{"formula": "Ni3CuIn2", "sg": "P-6m2", "xc": "MACE-MPA-0 (machine-learned potential)", "elastic constant C11 [GPa]": 170.8, "elastic constant C12 [GPa]": 178.7, "elastic constant C13 [GPa]": 50.69, "elastic constant C33 [GPa]": 244.6, "elastic constant C44 [GPa]": 20.08}
{"formula": "ordered CuMnAs0.5P0.5", "sg": "P4mm", "xc": "PW91", "remark": "not the ground state; doubtful: it includes the strain energy of another functional's geometry", "enthalpy of formation [eV atom⁻¹]": -0.03}
{"formula": "fcc Au", "experiment": "a = 4.078 Å (fcc, 298 K), density 19.32 g/cm³ (fcc, 273 K)", "xc": "PBEsol", "unit-cell parameter a [Å]": 4.081, "D_calc [g/cm^3]": 19.25, "mean nearest-neighbour (NN) spacing [Å]": 2.885, "shortest Au nearest-neighbour distance [Å]": 2.885, "d_max from Au to its first coordination shell [Å]": 2.885}
{"formula": "ordered GeSe0.5Te0.5", "case": "freestanding sheet, +0.5% in-plane biaxial strain", "xc": "rev-vdW-DF2", "hole conductivity effective mass (directional harmonic mean) [mₑ]": 0.140, "strain-induced change in total energy [meV/atom]": 0.329, "mean in-plane stress (σxx + σyy)/2 (negative in compression) [N/m]": 0.579}